CoSb3 (Im-3): theory against experiment

### Transverse speed of sound
| source | value | notes |
|---|---|---|
| measured | 2.64 km/s | - |
| measured | 2.643 km/s | - |
| measured | 2.83 km/s | skutterudite, 298 K, 99% dense |
| measured | 2.8 km/s | skutterudite, 298 K, 95% dense |
| PET-OMAD-S (machine-learned potential) | 2.76 km/s | calculated |
| revPBE+D3 | 2.86 km/s | calculated |
| PBE+D3 | 2.84 km/s | calculated |
| rVV10 | 2.72 km/s | calculated |
| BLYP | 2.68 km/s | calculated |
| PBEsol | 2.857 km/s | calculated |
| r²SCAN | 2.95 km/s | calculated |
| LDA | 2.89 km/s | calculated |
| PBE+U | 2.77 km/s | calculated |
| r2SCAN+rVV10, from the elastic constants | 2.96 km/s | calculated |
| PBE | 2.789 km/s | calculated |
| revPBE | 2.77 km/s | calculated |
| r2SCAN+D4 | 2.96 km/s | calculated |
| RPBE | 2.75 km/s | calculated |

### Band gap
| source | value | notes |
|---|---|---|
| measured | 0.23 eV | skutterudite |
| measured | 0.04 eV | skutterudite, single crystal, Shubnikov-de Haas |
| measured | 0.03 eV | skutterudite, ultraviolet photoemission spectroscopy |
| mBJ, on the r2SCAN structure | 0.39 eV | calculated |
| PW91 | 0.15 eV | calculated |
| r2SCAN0, on the r2SCAN structure | 1.45 eV | calculated |
| SCAN | 0.41 eV | calculated |
| PBEsol | 0.27 eV | calculated |
| PBE | 0.16 eV | calculated |
| r2SCANh, on the r2SCAN structure | 0.84 eV | calculated |
| LDA | 0.29 eV | calculated |
| PBE0 | 1.23 eV | calculated |
| r²SCAN | 0.43 eV | calculated |
| revPBE | 0.12 eV | calculated |
| B3LYP | 0.79 eV | calculated |
| BEEF-vdW | 0.00 eV | calculated |
| HSE06 | 0.74 eV | calculated |

### Grüneisen parameter at 300 K
| source | value | notes |
|---|---|---|
| measured | 1.3 | powder, 300 K, 3αBVm/CV from X-ray expansion |
| r²SCAN | 1.38 | calculated |

### Lattice constant a
| source | value | notes |
|---|---|---|
| measured | 9.039 Å | skutterudite, 298 K |
| r²SCAN | 9.052 Å | calculated |
| HSE06 | 9.006 Å | calculated |
| vdW-DF-cx | 9.016 Å | calculated |
| r2SCAN+D3 | 9.003 Å | calculated |
| r2SCAN0 | 8.99 Å | calculated |
| MS2 | 9.018 Å | calculated |
| LAK | 9.25 Å | calculated |
| vdW-DF2 | 9.467 Å | calculated |
| PBEsol | 8.986 Å | calculated |
| PBE+D3 | 9.002 Å | calculated |
| PBE | 9.111 Å | calculated |
| revPBE | 9.167 Å | calculated |
| LDA | 8.916 Å | calculated |
| PBE0 | 9.003 Å | calculated |

### Young's modulus
| source | value | notes |
|---|---|---|
| measured | 148 GPa | ultrasound and nanoindentation |
| measured | 136 GPa | skutterudite, 298 K, 99% dense |
| PBE0 | 170 GPa | calculated |
| vdW-DF2 | 107 GPa | calculated |
| r2SCAN0 | 176 GPa | calculated |
| PBEsol | 156 GPa | calculated |
| optB88-vdW | 139 GPa | calculated |
| LDA | 164 GPa | calculated |
| rev-vdW-DF2 | 145 GPa | calculated |
| PBE+D3 | 153 GPa | calculated |
| OFR2 | 160 GPa | calculated |
| AM05 | 156 GPa | calculated |
| HSE06 | 167 GPa | calculated |
| PBE | 141 GPa | calculated |
| r²SCAN | 160 GPa | calculated |
| SevenNet-0 (machine-learned potential) | 54.45 GPa | calculated |

### Highest zone-center phonon (calculated without LO-TO splitting)
| source | value | notes |
|---|---|---|
| measured | 275 cm⁻¹ | skutterudite, highest infrared-active F_u mode, far-infrared spectroscopy |
| HSE06 | 283 cm⁻¹ | calculated |
| PET-MAD, harmonic, on a structure that the potential relaxed and DFT didn't | 263 cm⁻¹ | calculated |
| BLYP | 225 cm⁻¹ | calculated |
| PET-OMat-S (machine-learned potential) | 254.7 cm⁻¹ | calculated |
| PET-OMat, harmonic, on a structure that the potential relaxed and DFT didn't | 255 cm⁻¹ | calculated |
| PBE0 | 285 cm⁻¹ | calculated |
| PBEsol | 275 cm⁻¹ | calculated |
| optB88-vdW | 253 cm⁻¹ | calculated |
| PBE+D3 | 278 cm⁻¹ | calculated |
| r²SCAN | 267.9 cm⁻¹ | calculated |
| r2SCAN, harmonic | 268 cm⁻¹ | calculated |
| LDA | 281 cm⁻¹ | calculated |
| RPBE | 249 cm⁻¹ | calculated |
| vdW-DF2 | 210 cm⁻¹ | calculated |